Simulation summary

We ran HSE03+SOC on CsSnFBr2 (P21/m) (at 1.5 GPa) and found that its theoretical smallest direct gap is 3.398 eV.

We ran DFT (LDA) on ScZrTaO6 (P42nm) (+2.4% biaxial strain in the (001) plane) and found that its theoretical smallest direct gap is 3.283 eV.

When As2Te3 (C2/m) is measured, the band gap is 1.0 eV (298 K). When beta-arsenic telluride (R3̄m, rhombohedral) is calculated with HISS, the theoretical smallest direct gap is 0.612 eV.

When AlBP2 (R3m) (+2.4% shear strain between [1-100] and [0001]) is calculated with B3LYP, the theoretical smallest direct gap is 2.862 eV.

We ran hybrid DFT (HSE06) on AgLu₂AsSe₂ (I4̄m2, tetragonal) and found that its theoretical smallest direct gap is 2.499 eV.

When In4AlSb5 (I-4m2) is calculated with GW (G0W0@r²SCAN), the theoretical smallest direct gap is 0.669 eV.

We ran rVV10 on AlIn₃GeO₈ (Cm, monoclinic) (cell parameters taken from AlGa₃GeO₈) and found that its theoretical smallest direct gap is 2.091 eV.

When unstrained CuInS2 (I-42d) is measured, the band gap is 1.55 eV (bulk). We ran N12-SX on roquesite (copper indium sulfide) (+3% isotropic strain within the (001) plane) and found that its theoretical smallest direct gap is 1.245 eV, its energy relative to the unstrained cell is 8.212 meV/atom and its mean in-plane stress, positive in tension is 2.120 GPa.

We ran rVV10 on RbKNaP (P6₃mc, hexagonal) and found that its theoretical smallest direct gap is 0.205 eV.

We ran CAM-B3LYP on Na₂LiSbSe₄ (I4̄, tetragonal) and found that its theoretical smallest direct gap is 5.278 eV.

When ScSi₂TaO₈ (I4̄m2, tetragonal) is calculated with hybrid DFT (HSE06), the theoretical smallest direct gap is 5.646 eV and the hole mass (harmonic mean over directions) is 2.356 m_e.

In the lab, unstrained GeO2 (rutile, P42/mnm) shows a band gap of 4.68 eV. We ran DD-RSH-CAM on β-cristobalite-type germanium dioxide (I4̄2d, tetragonal) (+3% biaxial strain parallel to (001), zero out-of-plane strain) and found that its theoretical smallest direct gap is 8.589 eV.

When BiGaO3 (Pcca) (+0.75% biaxial strain in the (010) plane) is calculated with B1WC, the theoretical smallest direct gap is 3.075 eV.

We ran GW (G0W0@HSE06) on K₂ScInO₄ (P2/m, monoclinic) (cell parameters taken from K₂TlInO₄) and found that its theoretical smallest direct gap is 4.873 eV.

When Zn₃HgW₂O₈ (P1, triclinic) (uniaxial strain ∥ [001]: +1.2%) is calculated with hybrid DFT (HSE06), the theoretical smallest direct gap is 2.075 eV.

We ran r²SCAN+D3(BJ)-ATM on CaBiO₃ (R3, rhombohedral) (at a pressure of 5 GPa) and found that its theoretical smallest direct gap is 2.628 eV.

We ran HSE06+D3 on NiO2 (P63mc) (+1.5% biaxial strain in the (0001) plane, other dimensions held) and found that its theoretical smallest direct gap is 2.668 eV, its energy relative to the unstrained cell is 6.415 meV/atom and its mean in-plane stress, positive in tension is 6.807 GPa.

Experimentally, unstrained BaNb2O6 (C2221) has a band gap of 3.84 eV (powder, diffuse reflectance). We ran evGW0@PBEsol on barium metaniobate (C2/m, monoclinic) (uniaxial strain ∥ [001]: -0.8%) and found that its theoretical smallest direct gap is 5.973 eV.

In experiments on ZnSe (wurtzite, P63mc) at ambient pressure, the band gap is 2.8 eV. When wurtzite zinc selenide (at a pressure of 3 GPa) is calculated with PBE0, the theoretical smallest direct gap is 3.186 eV.

When Al₂S₂Se (I4₁md, tetragonal) is calculated with sX-LDA, the theoretical smallest direct gap is 3.548 eV.

When Pb3SSeTe (P3m1) is calculated with WC, the theoretical smallest direct gap is 0.847 eV.

We ran hybrid DFT (HSE06) on CdZnS₂ (Pmn2₁, orthorhombic) and found that its theoretical smallest direct gap is 2.540 eV.

When ZnGeSe₂ (R3m, rhombohedral) is calculated with hybrid DFT (HSE06), the theoretical smallest direct gap is 1.747 eV.

When InGa₂AlSb₄ (I4̄, tetragonal) is calculated with DFT (r2SCAN), the theoretical smallest direct gap is 0.680 eV.